RuRhCo2Al4 (space group I4/mmm, tetragonal) was studied in PBEsol, where its elastic stiffness constant C33 equals 364.4 GPa, its elastic stiffness constant C44 equals 135.3 GPa, its ν_VRH equals 0.242, its longitudinal acoustic velocity (polycrystalline average) equals 7.159 km/s, its polycrystalline transverse sound velocity equals 4.178 km/s and its Debye characteristic temperature from elastic data equals 598.8 K. Experiment gives ZnV2O4 (I41/amd) an ordered moment of 0.65 μB (for V, 1.8 K, neutron powder diffraction). tetragonal spinel ZnV2O4 was studied in r²SCAN, where its mean density of states in a window of roughly ±0.4 eV centred on EF equals 0.454 states/eV per atom and its maximum spin magnetic moment on a single atom equals 1.730 μ_B. Within r²SCAN, RhCo3Ni2Pt6 (space group I4/mmm, tetragonal) (remark: doubtful) is found to have a minimum optical phonon frequency ω_min at the Γ point (imaginary modes negative) of 69.46 cm⁻¹. Within vdW-DF-C09, ZrPt6Cu (space group P4/mmm, tetragonal) (at 4 gigapascals) is found to have a mean density of states in a window of roughly ±0.2 eV centred on EF of 0.855 states/eV per atom.